Computed values

Within HSE, RbAgTe (No. 51) is found to have a computed lowest direct bandgap of 2.02 eV.
Within HSE, ZnP2N4 (No. 122) is found to have a computed lowest direct bandgap of 5.13 eV.
TlMn2F5 (Imm2) was studied in r²SCAN+U, where its computed lowest direct bandgap equals 3.56 eV.
Ca3Ti2O7 (No. 139) was studied in HSE, where its computed lowest direct bandgap equals 3.86 eV. Experiment gives Ca3Ti2O7 (Cmc21) a band gap of 3.94 eV (single crystal, 300 K, optical absorption).
α-rubidium azide was studied in HSE, where its computed lowest direct bandgap equals 5.51 eV, its mass density equals 2.73 g/cm^3 and its energy above the convex hull of competing phases equals -43 meV per atom. In experiments on it, the density is 2.79 g/cm³.
Ag2O3 (Fdd2) (no spin) was studied in GGA-PBE, where its computed lowest direct bandgap equals 0.61 eV.
Within HSE, CsBiS2 (No. 14) is found to have a computed lowest direct bandgap of 2.74 eV. Experimentally, CsBiS2 (P21/c) has a band gap of 1.43 eV (β, CsSbS2 type).
Within HSEsol, Cs2TiTeSe2 (No. 63) is found to have a computed lowest direct bandgap of 1.65 eV, a mass density of 4.67 g/cm^3 and an energy above the convex hull of competing phases of -28 meV per atom.